Calculated properties

| formula | space group | case | theory | remark | result | experiment |
|---|---|---|---|---|---|---|
| Y₂VO₅ | C2/c | - | DFT-HSE06 | doubtful | calculated widest DOS gap near the Fermi level EF 2.800 eV | - |
| CsRbTeF6 | P3 | neutral F interstitial, 27-atom cell | r²SCAN+D3(BJ)-ATM | - | calculated widest DOS gap near the Fermi level EF 4.013 eV; calculated HOMO-LUMO energy gap ΔEHL 0.767 eV | - |
| UMnO₄ | Imma | - | DFT-HSE06 | doubtful | calculated widest DOS gap near the Fermi level EF 1.078 eV | - |
| InGaN₂ | Amm2 | Pb incorporated on the In sublattice (site 2 of 3), 1 out of 8 | optPBE-vdW | doubtful | calculated widest DOS gap near the Fermi level EF 0.240 eV | In0.5Ga0.5N (alloy, wurtzite, P63mc): band gap 1.75 eV (film, 295 K, optical absorption) |
| MgVO2 | I41/amd | - | DFT-HSE06 | - | calculated widest DOS gap near the Fermi level EF 2.793 eV; calculated HOMO-LUMO energy gap ΔEHL 2.793 eV; highest spin moment of any atom 2.578 μ_B | - |
| In₃GaAl₄As₈ | Cm | Si incorporated on the In sublattice (site 3 of 3), 1 out of 6 | DFT-PBEsol | doubtful | calculated widest DOS gap near the Fermi level EF 0.448 eV | - |
| CoBiAsO₅ | P1̄ | neutral vacant O site (site 1 of 5), cell size N_atoms = 32 | DFT-r2SCAN | - | calculated widest DOS gap near the Fermi level EF 1.395 eV; calculated HOMO-LUMO energy gap ΔEHL 1.395 eV | - |
| Li₂MgMnF₆ | R3 | neutral antisite Mn on the Mg sublattice, cell size N_atoms = 40 | DD-RSH-CAM | - | calculated widest DOS gap near the Fermi level EF 10.21 eV; calculated HOMO-LUMO energy gap ΔEHL 10.21 eV; total spin moment per cell 25 μ_B; highest spin moment of any atom 4.525 μ_B | - |
| In₈PAs₇ | Pmm2 | C incorporated on the As sublattice (site 5 of 5), 1 out of 14 | DFT-HSE06 | - | calculated widest DOS gap near the Fermi level EF 0.443 eV; calculated HOMO-LUMO energy gap ΔEHL 0.000 eV | - |
| PtS2 | - | sheet | LDA (VWN)+U | - | calculated widest DOS gap near the Fermi level EF 1.720 eV; calculated HOMO-LUMO energy gap ΔEHL 1.720 eV | - |
| tetragonal cesium strontium chloride | - | Br incorporated on the Cl sublattice (2-fold site), 1 out of 18 | DFT-HSE06 | - | calculated widest DOS gap near the Fermi level EF 6.303 eV; calculated HOMO-LUMO energy gap ΔEHL 6.303 eV | - |
| wurtzite-derived Zn₃MoN₄ | - | - | r²SCAN0 | - | calculated widest DOS gap near the Fermi level EF 4.396 eV; calculated HOMO-LUMO energy gap ΔEHL 4.396 eV | - |
| RbGeBr₂I | P2₁/m | neutral vacant Rb site, cell size N_atoms = 30 | DFT-HSE06 | - | calculated widest DOS gap near the Fermi level EF 2.101 eV; calculated HOMO-LUMO energy gap ΔEHL 0.764 eV; total spin moment per cell 1 μ_B; highest spin moment of any atom 0.162 μ_B | - |
| HfSnO₄ | Pmmm | neutral vacant Sn site (site 2 of 2), cell size N_atoms = 24 | DD-RSH-CAM | doubtful | calculated widest DOS gap near the Fermi level EF 0.772 eV | - |
| Al₈P₅Sb₃ | Amm2 | - | DFT-PBEsol | - | calculated widest DOS gap near the Fermi level EF 0.575 eV; calculated HOMO-LUMO energy gap ΔEHL 0.575 eV | - |
| B₄P₃As | Amm2 | - | DFT-r2SCAN | - | calculated widest DOS gap near the Fermi level EF 1.315 eV; calculated HOMO-LUMO energy gap ΔEHL 1.315 eV | - |
| Cd₃ZnS₄ | P3m1 | neutral vacant Cd site (site 1 of 6), cell size N_atoms = 48 | DFT-PBEsol | doubtful: the moment doesn't fit the electron count, so bands are partly filled on this k-mesh | calculated widest DOS gap near the Fermi level EF 0.977 eV; calculated HOMO-LUMO energy gap ΔEHL 0.000 eV | - |
| BaMg₂P₂O₈ | R3̄ | As incorporated on the P sublattice, with 25% arsenic | HISS+SOC | - | calculated widest DOS gap near the Fermi level EF 7.950 eV; calculated HOMO-LUMO energy gap ΔEHL 7.950 eV | - |
| thortveitite (scandium disilicate) | C2/m | Bi incorporated on the Si sublattice, 1 out of 8 | r²SCAN+D3(BJ) | - | calculated widest DOS gap near the Fermi level EF 2.726 eV; calculated HOMO-LUMO energy gap ΔEHL 0.936 eV | - |
| HgTe | P3221 | Mo substituting for Hg, 1 in 12 | CAM-B3LYP | - | calculated widest DOS gap near the Fermi level EF 1.141 eV; calculated HOMO-LUMO energy gap ΔEHL 0.000 eV; highest spin moment of any atom 2.232 μ_B | undoped HgTe (F-43m): band gap 0 eV (a semimetal, at an unstated temperature) |
| Pb₂CdSeTe₂ | P3̄m1 | Bi incorporated on the Te sublattice, 1 out of 8 | DFT-HSE06 | - | calculated widest DOS gap near the Fermi level EF 0.440 eV; calculated HOMO-LUMO energy gap ΔEHL 0.000 eV | - |
| calcium selenate (CaSeO₄) | Cmce | vanadium incorporated on the Se sublattice, 1 out of 4 | DD-r²SCANH | doubtful | calculated widest DOS gap near the Fermi level EF 4.721 eV | - |
| wurtzite-stannite Cu₂CdSiS₄ | - | Bi incorporated on the Cu sublattice, with 25% bismuth | DFT-r2SCAN | - | calculated widest DOS gap near the Fermi level EF 0.322 eV; calculated HOMO-LUMO energy gap ΔEHL 0.322 eV | undoped Cu2CdSiS4 (orthorhombic, Pmn21): band gap 2.45 eV |
| zinc orthovanadate (Zn₃V₂O₈) | Cmce | - | revPBE0 | - | calculated widest DOS gap near the Fermi level EF 5.302 eV; calculated HOMO-LUMO energy gap ΔEHL 5.302 eV | band gap 2.96 eV (powder, UV-vis absorption edge with integrating sphere) |